PET-OMat-S (machine-learned potential) gives GaAlAs2 (space group Pmn2_1) a cell volume per atom of 23.7 Å^3/atom.

DFT (PBEsol) gives Pb5S2Se3 (space group I4/mmm) a heat of formation of -0.54 eV/atom.

PW91 predicts that the point defect As_Te (6-fold site) in a sheet of scandium sesquitelluride (8.33% As doping) (remark: doubtful: the moment doesn't fit the electron count, so bands are partly filled on this k-mesh) has a net spin magnetic moment per cell of 0.546 Bohr magnetons and a largest local spin magnetic moment μ_spin of 0.054 Bohr magnetons.

rigid-ion Morse (force field) predicts that ilmenite-type cobalt titanium trioxide has a cell volume per atom of 10.6 Å^3/atom. When it is measured, the volume is 10.31 Å³/atom (diffraction).

DFT (PBE) gives the TlInP2(11-20) surface (space group R3m) (6.4-Å-thick slab) a mean nearest-neighbour (NN) spacing of 2.575 angstrom, a film thickness measured between the outermost atomic centers of 4.795 angstrom and a separation of the closest pair of atoms of 2.544 angstrom.

PET-OMat-S+D3(BJ) (machine-learned potential) gives the Ga2In3As5(11-20) surface (space group R3m) (8.4-Å-thick slab) a γ_surf of 0.65 J/m^2.

DFT (PBE) gives the point defect V_Ga (q = 0) in cubic gallium mononitride (supercell size: 32 atoms) a net spin magnetic moment per cell of 3 Bohr magnetons and a largest local spin magnetic moment μ_spin of 0.423 Bohr magnetons.

DFT-LDA predicts that the point defect V_Al (q = 0) (next to 1 N) in Ga4Al2As5N (space group Pm) (24-atom cell, chemical potentials of the pure elements) (remark: doubtful: it includes the strain energy of another functional's geometry) has a formation energy of 3.54 eV.

SevenNet-l3i5 (machine-learned potential) predicts that the rock-salt scandium(III) nitride(110) surface (space group Fm-3m) (6.4-Å-thick slab) has a γ_surf of 2.36 J/m^2.

DFT (PBE) gives Co (space group Fm-3m) a net magnetic moment μ of 1.61 Bohr magnetons per atom. Experiment gives it a saturation moment per atom of 1.7 μB (fcc, bulk phase value).

DFT (PBE) gives the point defect Ta_Nb in Ba3SrNb2O9 (space group P-3m1) (on 1 of 4 sublattice sites) a lattice constant a of 5.986 angstrom, a length of lattice vector c of 7.787 angstrom, an average distance from the dopant site to its 3 nearest neighbors of 1.916 angstrom and a change in cell volume per atom of -0.124 %.

DFT-LDA predicts that the (110) surface of Ta (space group Im-3m) (7.0 Å film) (remark: doubtful: it includes the strain energy of another functional's geometry) has a γ_surf of 2.71 J/m^2. When Ta (bcc, Im-3m) is measured, the mean surface energy is 2.9 J/m² (value for 0 K).